Compound & Space group & System & Functional & Result & lab value \\
\hline
rhombohedral Rb3LaBr6 & R3 & - & r2SCAN0 & theoretical minimum direct band gap 6.85 eV; ρ 3.32 g/cm^3; decomposition energy (negative if stable) 39 meV atom⁻¹ & - \\
tetragonal Fe2As & P4/nmm & - & r2SCAN+rVV10 & heat of formation -0.04 eV/atom & - \\
K2PdS2 & Immm & - & r2SCAN+rVV10 & magnetic moment 0.00 μB/atom & - \\
trigonal MnNiSb2 & P-3m1 & - & r2SCAN & ρ 7.69 g/cm^3; cohesive energy 3.45 eV/atom; electronic DOS g(EF) 0.57 per eV per atom & - \\
Y2Co12Ni5 & C2/m & - & r2SCAN & heat of formation -0.11 eV/atom & - \\
ThBe2C2 & Fddd & - & PBE & mean atomic volume 10.6 Å³ per atom & - \\
triclinic (HCl)(AsCl4)(Cl2)Cl & P-1 & start: r²SCAN & GW (G₀W₀@r2SCAN) & theoretical band gap 3.52 eV & - \\
orthorhombic Ba2CdTe3 & Pnma & - & r2SCAN & mean atomic volume 38.3 Å³ per atom & volume = 37.20 Å³/atom (293 K, diffraction) \\
In6IrO12 & R-3 & - & r2SCAN & mean atomic volume 12.2 Å³ per atom & - \\
K3Fe2O4Cl & C222 & - & PBE & largest local moment 3.16 Bohr magnetons; spontaneous magnetization 0.00 T; absolute spin polarisation at the Fermi level 0.0 %; energy advantage of parallel spin alignment over the best alternative arrangement -547 meV per magnetic atom & - \\
tetragonal BaMg4PbSb2 & P4/mmm & - & HSEsol & theoretical minimum direct band gap 0.67 eV; ρ 4.96 g/cm^3; decomposition energy (negative if stable) 40 meV atom⁻¹ & - \\
tetragonal TlAgS & P4/nmm & - & r2SCAN & heat of formation -0.28 eV/atom & TlAgS (phase not stated): formation enthalpy = -72.9 kJ/mol (298 K, EMF) \\